crystal  space group  functional  remark  result  expt.
Au (110)/TiAl (110) interface, lattice match 3  -  r²SCAN+rVV10  -  work of separation 3.39 J/m²; shortest distance across 2.40 Å; contact potential 0.845 eV  -
Im-3m Cr(100) on Fm-3m CaO(100)  -  r²SCAN+rVV10  this method failed a lab check: work of separation  work of separation 0.721 J/m²  -
tetragonal BaTiO3 (100)/cubic CdS (100) interface, lattice match 2  -  r²SCAN+rVV10  -  work of separation 1.08 J/m²; shortest distance across 2.17 Å; interface dipole 0.369 eV  -
BaH2 (100)/AlAs (110) interface  -  r²SCAN+rVV10  -  work of separation 1.23 J/m²; shortest distance across 1.66 Å; interface dipole -1.61 eV  -
CuAl2 (110)/GaAsO4 (0001) interface  -  r²SCAN+rVV10 with HSE06 band edges  this method failed a lab check: a barrier's change between two metals on one substrate  electron barrier 0.369 eV; hole barrier 4.94 eV  -
Y5C2Te3  No. 187  r²SCAN+rVV10  the crystal is unstable  energy given off on taking up solid Mg 0.05 eV per Mg atom  -
Fm-3m Al(110) on Pnma BaSi2O5(100)  -  r²SCAN+rVV10 with HSE06 band edges  this method failed a lab check: a barrier's change between two metals on one substrate  electron barrier 1.01 eV; hole barrier 5.68 eV  -
YTi2Rh2  No. 139  DFT-PBEsol  -  density 7.79 g/cm³; energy above competing phases 75 meV/atom; states at Fermi level 0.88 per eV per atom  -
interface between TiAl (101) and rhombohedral perovskite-type LaAlO3 (11−20)  -  r²SCAN+rVV10  this method failed a lab check: a work of adhesion's change between two substrates  work of separation 1.83 J/m²; work of adhesion (at most twice the metal's surface energy) 1.83 J/m²; contact angle 96.2 degrees  -
P42/mnm RuO2(110) on Pm-3m BaSnO3(100)  -  r²SCAN+rVV10  -  shortest distance across 1.93 Å; interface dipole 0.894 eV  -
AlP (110)/SiS2 (010) interface  -  r²SCAN+rVV10  -  work of separation 0.155 J/m²; shortest distance across 3.61 Å; interface dipole 0.0762 eV  -
LiCl (100)/Rb2TeCl6 (100) interface  -  r²SCAN+rVV10  -  work of separation 0.162 J/m²; shortest distance across 2.50 Å; interface dipole 0.436 eV  -
PbTi3O7 (100) covered by Na2S (110), lattice match 3  -  r²SCAN+rVV10 with HSE06 band edges  -  valence offset (film less substrate) 0.410 eV; conduction offset (film less substrate) 0.709 eV  -
Ca2SnO4  No. 55  DFT-r2SCAN  -  bulk modulus 132 GPa  bulk modulus = 125 GPa (orthorhombic Pb2PtO4-type, 300 K, high-pressure synchrotron powder XRD)
MgGeN2 (010)/c-BN (110) interface  -  r²SCAN+rVV10  -  work of separation 1.01 J/m²; shortest distance across 1.42 Å; interface dipole -1.82 eV  -
Ca4BiSb3  No. 156  r²SCAN, for its lowest face  -  surface energy 0.56 J/m²  -
AlN (0001)A covered by Zn2SnO4 (101) [spinel (111)]  -  r²SCAN+rVV10 with HSE06 band edges  -  valence offset (film less substrate) -1.19 eV; conduction offset (film less substrate) -4.01 eV  -
Na4TeO5  No. 2  DFT-r2SCAN  -  volume 12.0 Å³/atom  volume = 11.88 Å³/atom (diffraction)
Fm-3m NdSb(100) on Fm-3m CaSe(100)  -  r²SCAN+rVV10 with HSE06 band edges  this method failed a lab check: a barrier's change between two metals on one substrate; 4f levels left out  electron barrier 1.32 eV; hole barrier 1.53 eV  -
Ta6C2N  No. 60  DFT-r2SCAN  -  work of adhesion to Cu(111) by r2SCAN 3.87 J/m²; wetting ratio with Cu(111) by r2SCAN 1.23  -
AlSb (110)/GaSb (110) interface  -  r²SCAN+rVV10  -  work of separation 1.45 J/m²; shortest distance across 2.65 Å; interface dipole -0.0404 eV  -
AlBa gate on a-SiO2  -  r²SCAN with HSE06 band edges  a learned potential made the glass; doubtful  hole barrier 6.50 eV  -
Cu3Al (001)/MgBr2 (0001) interface, lattice match 2  -  r²SCAN+rVV10  -  shortest distance across 3.21 Å; interface dipole 0.593 eV  -
W9Re  R-3m  DFT-r2SCAN  -  bulk modulus 327 GPa  -
Ta (100)/ZnF2 (100) interface  -  r²SCAN+rVV10  -  shortest distance across 2.05 Å; interface dipole -2.28 eV  -
BaZnO2 (10-10) covered by LiF (100)  -  r²SCAN+rVV10 with HSE06 band edges  -  valence offset (film less substrate) -3.54 eV; conduction offset (film less substrate) 4.33 eV  -
NbC (100)/LaSn3 (100) interface  -  r²SCAN+rVV10  -  work of separation 1.56 J/m²; shortest distance across 2.31 Å; contact potential 0.448 eV  -
TmAu (110)/In2O3 (110) interface  -  r²SCAN+rVV10 with HSE06 band edges  this method failed a lab check: a barrier's change between two metals on one substrate; 4f levels left out  electron barrier -0.377 eV; hole barrier 2.98 eV  -
AlInP2 (100) [zincblende (110)] covered by LaOBr (001)  -  r²SCAN+rVV10 with HSE06 band edges  -  valence offset (film less substrate) -2.13 eV; conduction offset (film less substrate) 0.709 eV  -
Al (100)/4H SiC (10-10) interface  -  r²SCAN+rVV10  this method failed a lab check: work of separation  work of separation 2.91 J/m²  -
Pt (110)/CoSb3 (110) interface  -  r²SCAN+rVV10 with HSE06 band edges  this method failed a lab check: a barrier's change between two metals on one substrate  electron barrier 0.650 eV; hole barrier 0.144 eV  -
Pt deposited on Si (110)  -  DFT-r2SCAN  -  interface energy -4.36 J/m²  -